{"compound": "hexagonal actinium nitride (AcN)", "space_group": "P6₃mc, No. 186", "system": "temperature: 300, mass of: N, mass: 29.0", "method": "Boltzmann equation in r²SCAN, with N's mass set to 29", "relative coherence contribution to the lattice thermal conductivity at 300 K (BTE, r2SCAN, one element's mass changed) [%]": 0.00, "four-phonon contribution to the total scattering rate of heat-carrying phonons at 300 K with one element's mass modified (BTE, r2SCAN) [%]": 4.0, "κ-weighted median phonon MFP at 300 K with mass substitution on one element (Boltzmann transport, r2SCAN meta-GGA) [nm]": 55.9, "BTE-calculated LTC along the a axis at 300 K using r2SCAN with one element assigned a different mass [W/mK]": 14.73, "b-direction κph at 300 K from the Peierls–Boltzmann equation at the r²SCAN level, with one element assigned a different atomic mass [W/mK]": 14.73, "lattice thermal conductivity along the c axis at 300 K (BTE, r2SCAN, one element's mass modified) [W/mK]": 20.45}
{"compound": "cubic Sc₃MgO", "space_group": "Pm3̄m, No. 221", "method": "DFT-r2SCAN", "formation energy [eV/atom]": -1.32}
{"compound": "WAl12", "space_group": "Im-3", "method": "DFT-r2SCAN", "compression modulus [GPa]": 96}
{"compound": "monoclinic OsSbTe", "space_group": "P2₁/c, No. 14", "method": "phonons at Γ and the response to a field (r²SCAN+rVV10)", "ε_static as supplied to AMSET": 24.1, "effective energy of the polar optical phonons [meV]": 26}
{"compound": "CaBiTaO5", "space_group": "Pbca", "system": "(001) surface", "method": "DFT-r2SCAN", "E_surf [J/m^2]": 0.68}
{"compound": "orthorhombic LiSi₂N₃", "space_group": "Cmc2₁, No. 36", "system": "temperature: 300", "method": "DFT-HSE06", "component of the lattice thermal conductivity tensor along c at 300 K (DFT-HSE06, BTE) [W/mK]": 65.84}
{"compound": "cubic Ti₃Sn(310)", "space_group": "Pm3̄n, No. 223", "method": "DFT-r2SCAN", "E_surf [J/m^2]": 1.78}
{"compound": "Mg2HgS3", "space_group": "Fdd2", "method": "r²SCAN+rVV10, for one domain at 0 K", "unsigned longitudinal piezoelectric modulus d in the c direction [pC/N]": 0.2}
{"compound": "B1 yttrium monosulfide", "method": "DFT-r2SCAN", "volume [Å^3/atom]": 21.1, "lab value": "volume = 20.65 Å³/atom (diffraction)"}
{"compound": "trigonal Ag₂ScAlO₄", "space_group": "P3̄m1, No. 164", "method": "DFT-HSE06", "magnetic moment per atom [μB per atom]": 0.00}
{"compound": "monoclinic RbMoBr₃Cl₃", "space_group": "Cm, No. 8", "method": "r²SCAN+U+rVV10", "calculated minimum direct energy gap [eV]": 0.67, "bandgap calculated with spin–orbit coupling (SOC) [eV]": 0.61}
{"compound": "orthorhombic La₃NS₃", "space_group": "Pnma, No. 62", "method": "DFT-r2SCAN", "r2SCAN-BTE phonon thermal conductivity at 300 K, maximised over all directions [W/mK]": 3.60}